According to SevenNet-0 (machine-learned potential), hexagonal Co3GeSi2Ti3 in P-6, no. 174 (-1.5% [0001] uniaxial strain) has a volume of 13.2 Å³/atom.
At the DFT (r2SCAN) level, cubic In2NiO4 in Fd-3m, no. 227 (spin-restricted) shows a volume of 12.6 Å³/atom.
At the DFT (r2SCAN) level, tetragonal Cu4EuP3 in P4/mmm, no. 123 shows a volume of 14.9 Å³/atom. Measurements on Cu4EuP3 (P4/mmm) find a volume of 15.31 Å³/atom (293 K, diffraction).
According to DFT-PBEsol, rhombohedral HgMgS2 in R3m, no. 160 has a volume of 24.0 Å³/atom.
At the DFT (r2SCAN) level, trirutile zinc tantalate ((100) plane strained biaxially by +1.5%) shows a volume of 11.7 Å³/atom. In experiments on unstrained ZnTa2O6 (Pbcn), the volume is 11.32 Å³/atom (diffraction).
At the DFT (r2SCAN) level, CaGaNO in Pca21 shows a volume of 14.0 Å³/atom.
At the DFT-PBEsol level, Mg3Cd2ZnTe6 in P-4m2 shows a volume of 32.5 Å³/atom.
According to rev-vdW-DF2, orthorhombic Ge2SeTe in Pmn21, no. 31 has a volume of 25.9 Å³/atom.
At the DFT (r2SCAN) level, Ta2Pt2SiGe in Pm shows a volume of 15.8 Å³/atom.
According to MACE-MPA-0 (machine-learned potential), hexagonal Mn3Sn in P63/mmc, no. 194 (at 2 GPa) has a volume of 13.6 Å³/atom.
According to DFT-PBEsol, Pb6S5Se in C2/m (+0.8% uniaxial strain along [100]) has a volume of 26.2 Å³/atom.
At the SevenNet-l3i5 (machine-learned potential) level, AuGaTeSe in P4mm shows a volume of 23.6 Å³/atom.